{"compound": "AlH3O3", "space_group": "P31m, no. 157", "method": "r²SCAN+rVV10", "E_f [eV/atom]": -1.87, "experiment": "Al2O3(H2O)3 (gibbsite/bayerite, P21/c): formation enthalpy = -2586.7 kJ/mol (298.15 K)"}
{"compound": "Rb3AuTe2", "space_group": "R-3c", "method": "PBE", "total magnetic moment per atom [Bohr magnetons per atom]": 0.00}
{"compound": "HfNi9Ti2", "space_group": "P63/mmc, no. 194", "method": "PBEsol", "density ρ [g/cm3]": 9.52, "density of states at the Fermi level [per eV per atom]": 0.29}
{"compound": "GeLi5N3", "space_group": "C2221, no. 20", "method": "r²SCAN", "E_f [eV/atom]": -0.60}
{"compound": "Cs2Cr2Cl5F", "space_group": "Cc", "method": "r²SCAN+U+rVV10", "maximum local magnetic moment [Bohr magnetons]": 3.12, "volume magnetization μ0M [T]": 0.00, "energy of the lowest non-ferromagnetic order relative to the ferromagnetic state [meV per magnetic atom]": -8}
{"compound": "UO2Cl2", "space_group": "Imma", "method": "r²SCAN+U", "mean atomic volume [Å³/atom]": 35.7, "experiment": "UO2Cl2 (Pnma): volume = 20.99 Å³/atom (diffraction)"}
{"compound": "BO4ScV", "space_group": "Pnma, no. 62", "method": "r²SCAN", "total magnetic moment per atom [Bohr magnetons per atom]": 0.00}
{"compound": "CsH2Na", "space_group": "Cmce, no. 64", "method": "r²SCAN", "total magnetic moment per atom [Bohr magnetons per atom]": 0.00}
{"compound": "PtSnTe", "space_group": "Pca21, no. 29", "method": "r²SCAN+rVV10", "density ρ [g/cm3]": 10.59, "energy relative to competing phases [meV atom⁻¹]": -100, "cohesive energy Ec [eV/atom]": 4.61}
{"compound": "LuAgH2", "space_group": "P4mm", "method": "r²SCAN", "E_f [eV/atom]": -0.26}
{"compound": "CsCu2I3", "space_group": "Cmcm, no. 63", "method": "PBE", "E_f [eV/atom]": -0.63}
{"compound": "NiCr2SiO6", "space_group": "P-1", "method": "PBEsol", "E_f [eV/atom]": -1.88}
{"compound": "Cs2ZnRu(CN)6", "space_group": "Fm-3m", "method": "r²SCAN+rVV10", "density ρ [g/cm3]": 3.32, "energy relative to competing phases [meV atom⁻¹]": -14, "cohesive energy Ec [eV/atom]": 5.57}
{"compound": "Te2W", "space_group": "Pnma, no. 62", "method": "r²SCAN+D4", "total magnetic moment per atom [Bohr magnetons per atom]": 0.00}
{"compound": "Cu3GeO5", "space_group": "Pmm2", "method": "PBEsol", "density ρ [g/cm3]": 5.82, "density of states at the Fermi level [per eV per atom]": 0.25}
{"compound": "ZnCo2S4", "space_group": "Pmn21", "method": "r²SCAN+rVV10", "density ρ [g/cm3]": 3.88, "energy relative to competing phases [meV atom⁻¹]": 286, "cohesive energy Ec [eV/atom]": 3.80, "density of states at the Fermi level [per eV per atom]": 0.49}
{"compound": "TlSe-type GaInTe2", "system": "compare: elements", "method": "RPBE", "V0 (RPBE) [Å³/atom]": 33.65, "ΔEf (RPBE) [eV/atom]": -0.311}
{"compound": "CdFNaO", "space_group": "P4/nmm, no. 129", "method": "a fit to the RPA's screening (on r²SCAN's bands)", "range-separation parameter [Å⁻¹]": 1.36}
{"compound": "F8ReTc", "space_group": "P4/mmm, no. 123", "method": "r²SCAN+rVV10", "E_f [eV/atom]": -2.25}
{"compound": "FLaMnSi", "space_group": "P4/nmm, no. 129", "method": "r²SCAN+rVV10", "maximum local magnetic moment [Bohr magnetons]": 3.59, "volume magnetization μ0M [T]": 0.00, "absolute value of the spin polarization at EF [%]": 0.0, "energy of the lowest non-ferromagnetic order relative to the ferromagnetic state [meV per magnetic atom]": -274.3}
{"compound": "H6MgMoO6", "space_group": "P1, no. 1", "method": "r²SCAN+U+rVV10", "calculated energy gap [eV]": 1.89}
{"compound": "Li3SCl", "space_group": "R-3m", "method": "r²SCAN", "E_f [eV/atom]": -1.71}
{"compound": "ClCrSe", "space_group": "Pmmn, no. 59", "method": "PBE", "mean atomic volume [Å³/atom]": 25.5}
{"compound": "SnSrTe4Th", "space_group": "I212121, no. 24", "method": "r²SCAN+rVV10", "mean atomic volume [Å³/atom]": 32.7}